Calculated properties

Calculations on AlB2-type ZrB₂ with HISS+SOC yield a DOS near EF (about ±0.4 eV) of 0.090 states/eV per atom.
With DFT (PBEsol), we obtain for Hf3N4 (space group Fd-3m) a relative energy E_rel (reference: I-43d structure) of 28.89 meV per atom.
Calculations on BeZnSi₂Sb₃P (space group P1) with HISS yield a calculated electronic band gap of 1.41 eV.
With hybrid DFT (HSE06), we obtain for In₇Sn₂ (space group P-31m) (ε_biax = +1.6% in the (11-20) plane, all other strains zero) (remark: without LO-TO splitting) an ω_max(Γ) of 93 cm^-1.
Calculations on Hf3Bi (space group Pm-3n) with PET-OMAD-S (machine-learned potential) yield a formation enthalpy of -0.11 eV/atom.
With DFT-LDA, we obtain for Sn₃SeS₅ (space group R3) (remark: doubtful: it includes the strain energy of another functional's geometry) a formation enthalpy of -0.49 eV/atom.
Calculations on MnTe (space group P6₃mc) (lattice fixed to that of CdTe) with r2SCAN+rVV10 yield a calculated electronic band gap of 1.07 eV. Measurements on MnTe (P63mc) find a band gap of 2.5 eV (film, 100 nm, Tauc plot from transmittance and reflectance).
Calculations on La2CuAuZn4Ge2 (space group Amm2) with AM05 (remark: doubtful: it includes the strain energy of another functional's geometry) yield an enthalpy of mixing ΔH_mix from the I4mm end members LaAuZn₂Ge and LaCuZn₂Ge of -2.647 meV per atom.